Experiment gives bulk RhP2 (P21/c) an optical gap of 1.0 eV (300 K, direct, approximate). DFT (PBEsol) predicts that the (100) surface of arsenopyrite-type RhP2 (P21/c) (15.8 Å film) (remark: doubtful: the gap is so narrow that the bands may be crossed or inverted) has a calculated electronic band gap of 0.12 eV.
r2SCAN meta-GGA gives a sheet of FeWO4Cl (P4/nmm) (2 layers) (remark: not the ground state) an IP of 8.45 eV.
HSE06 hybrid DFT predicts that the (100) face of Pd$_8$CuIn$_2$ (C2/m) (20.0 Å thin film) has a work function φ of 4.28 eV.
DFT (PBEsol) predicts that Ti substituting for Ag in alpha-AgGaO2 (R-3m) (1 in 7) has a substitution energy of -0.78 eV.
DFT (PBEsol) gives GaSiGe$_2$C$_3$N (Pm) a formation energy from the elements of 0.00 eV/atom.
HISS gives PdPt3Si8 (C2/m) a calculated electronic band gap of 0.00 eV.
HSE06 hybrid DFT predicts that CrAlSe$_3$ (P2$_1$/m) has a magnetic moment of 0.60 μ_B/atom.
DFT (PBEsol) predicts that NiSn$_2$ (Pnma) (remark: without LO-TO splitting) has a top zone-centre optical mode of 227 cm^-1.
r2SCAN+SOC predicts that CsTiTeSe (Cc) (remark: doubtful) has an orientationally averaged effective hole mass (harmonic average) of 4.094 mₑ.
PET-OMAD-S (machine-learned potential) gives neutral $\mathrm{Au_{i}}$ in Hf$_4$AuZn$_3$ (Pmm2) (32-atom supercell, referenced to the pure elements) (remark: doubtful: a label or description may not fit the structure that was computed) an energy of formation of 0.83 eV.
DFT (PBEsol) predicts that Ta$_3$Nb$_2$W$_5$ (P2/m) has a V/N of 16.5 Å³/atom.
When bulk SnBr2 (Pnma) is measured, the band gap is 3.4 eV (powder, 300 K, diffuse reflectance). HSE12s predicts that the (10$\bar{1}$1) face of tin(II) bromide (SnBr$_2$) (P6$_3$/m) (8.1 Å thin film) has a calculated electronic band gap of 3.62 eV.
WC predicts that the (110) face of NiBiO$_4$ (I4$_1$md) (7.1 Å thin film) has a work function φ of 6.55 eV.
DFT (PBEsol) gives Zr$_4$Nb$_2$Fe$_3$Zn$_3$ (C2/m) a mean density of states in a window of roughly ±0.4 eV centred on E$_F$ of 0.751 states/eV per atom, a spin polarization around the Fermi energy of 23.70 % and a maximum spin magnetic moment on a single atom of 1.077 Bohr magnetons.
r2SCAN meta-GGA predicts that neutral $\mathrm{La_{Y}}$ (site 4 of 5) in LaY$_{14}$Zr (P4/mmm) (periodic cell with 32 atoms) has a mean density of states in a window of roughly ±0.4 eV centred on E$_F$ of 1.533 states/eV per atom.
DFT-LDA predicts that $\mathrm{Te_{Se}}$ (site 2 of 3) in Y$_6$BiSe$_5$ (C2/m) (1 of 15 replaced) has a mean density of states in a window of roughly ±0.4 eV centred on E$_F$ of 0.463 states/eV per atom.
HSE06 hybrid DFT predicts that the (100) face of YIrPtSi$_2$ (P4/nmm) (10.2 Å thin film) (remark: doubtful: it includes the strain energy of another functional's geometry) has a surface energy σ of 1.89 J/m².
r2SCAN meta-GGA predicts that $\mathrm{C_{N}}$ (site 1 of 4) in InAl$_2$N$_2$As (Cm) (1 of 12 replaced) has a lattice constant a of 13.16 angstrom, a cell length b of 3.460 angstrom, a length of lattice vector c of 8.575 angstrom, a doped-site bond distance d$_{avg}$, averaged over the 3 nearest neighbours of 1.989 angstrom and a relative change in volume per atom of 0.180 %.
DFT (PBEsol) predicts that the (11-20) surface of Ga2NAs (R3m) (7.2 Å film) has an electron affinity χ of 4.41 eV.
SevenNet-l3i5+D3(BJ) (machine-learned potential) gives $\mathrm{Sb_{Si}}$ (site 1 of 3) in calcium metasilicate-walstromite (1 of 6 replaced) a substitution energy of 6.24 eV.
SOGGA predicts that Nb$_{10}$LiGa$_7$ (Cm) (close dopant pair) has a mean density of states in a window of roughly ±0.4 eV centred on E$_F$ of 0.548 states/eV per atom.
HSE06 hybrid DFT predicts that the (101) face of NbRu$_3$Ge$_2$ (P4/mmm) (5.7 Å thin film) has a work function φ of 4.30 eV.
r2SCAN+D3(BJ)-ATM predicts that Cu$_4$Ga$_3$AlO$_8$ (P$\bar{3}$m1) has a calculated largest eigenvalue gap in the neighborhood of the Fermi level of 1.468 eV and a calculated HOMO-LUMO gap of 1.468 eV.
DFT (PBEsol) predicts that Sr3PbGe2Se8 (C2) has a V/N of 28.0 Å³/atom.
r2SCAN+SOC gives strontium hexafluorogermanate (SrGeF$_6$) (Fm$\bar{3}$m) a V/N of 18.6 Å³/atom.
PET-OMat-S (machine-learned potential) predicts that the (100) face of Sc$_2$InN$_3$ (P4/nmm) (9.6 Å thin film) has a surface energy σ of 2.08 J/m².
rev-vdW-DF2 gives an isolated sheet of HfZr$_3$S$_8$ (R$\bar{3}$m) (1 ML) an IP of 6.58 eV.
HSE06 hybrid DFT predicts that neutral $\mathrm{V_{Sn}}$ (site 2 of 3) in ScRu$_3$Sn$_2$ (P$\bar{3}$m1) (36-atom supercell, referenced to the pure elements) (remark: doubtful: it includes the strain energy of another functional's geometry) has an energy of formation of 4.41 eV.
DFT (PBEsol) gives the (10$\bar{1}$1) face of beta-polonium (13.1 Å thin film) a mean density of states in a window of roughly ±0.2 eV centred on E$_F$ of 0.555 states/eV per atom.
SCAN+rVV10 predicts that Sr$_4$AuZn$_3$ (Pmm2) has a mean density of states in a window of roughly ±0.4 eV centred on E$_F$ of 0.752 states/eV per atom.
DFT (PBEsol) gives Mn substituting for Fe in FePt2Ni (P4mm) (1 in 8) (remark: doubtful) a net magnetic moment of the simulation cell (spin only) of 31.09 Bohr magnetons.
DFT (PBEsol) gives the (100) face of AuInTe$_2$ (P2$_1$) (6.8 Å thin film) an electron affinity χ of 4.40 eV.